Calculated properties

Crystal, Symmetry, Theory, Volume [Å^3/atom], expt.
triclinic Li2AlGaSeTe3, P1, PBEsol, 27.8, -
Rb3NbSeSTe2, Cm, optB88-vdW, 38.9, -
tetragonal LaRhPF, P4/nmm, PBEsol, 16.4, -
Ta5Nb3N6, C2/m, PET-OMat-S (machine-learned potential), 12.1, -
tetragonal LaY3AgAu, I4/mmm, MACE-MPA-0 (machine-learned potential), 27.5, -
Sr4MgIn3, R-3m, HSE06, 34.3, -
RhPt4, R-3m, r²SCAN, 15.0, -
InBiO2, P63/mmc, PET-OMat-S (machine-learned potential), 17.4, -
AlN, F-43m, optB86b-vdW, 10.6, AlN (P63mc): volume = 10.43 Å³/atom (diffraction)
monoclinic Ca2ZnGa6, C2/m, r²SCAN, 19.6, -
tetragonal ordered InAs0.5Sb0.5, I-42d, r²SCAN, 31.7, -
tetragonal RhCu4Ag4, I4/mmm, r²SCAN, 14.3, -
orthorhombic RuAl2, Fddd, PET-OMat-S+D3(BJ) (machine-learned potential), 13.6, -
Mg2SiGeP2As2, C2, PET-MAD-S 1.6 (machine-learned potential), 22.8, -
orthorhombic Mg2NiGa3, Cmcm, PET-OMat-S (machine-learned potential), 16.5, -
monoclinic Mg6InGa5, C2/m, PET-MAD-S 1.6 (machine-learned potential), 19.2, -
orthorhombic MgCdZn3Te5, Imm2, PBEsol, 30.1, -
hexagonal ScRhGe, P-62m, r2SCAN+SOC, 16.4, -
rhombohedral Rb2Au6SnSi, R3m, PBEsol, 24.8, -
rhombohedral RhPd4, R-3m, r²SCAN, 14.7, -
monoclinic Sn2PtS4Se2, Cm, r2SCAN+D3(BJ), 22.7, -
orthorhombic Zr2Ir2SiGe, Pmn21, SevenNet-0 (machine-learned potential), 16.8, -
trigonal ordered Zr0.5Ti0.5As, P-3m1, PBEsol, 18.3, -
orthorhombic ordered Hf0.2Ti0.8N, Immm, r²SCAN, 10.0, -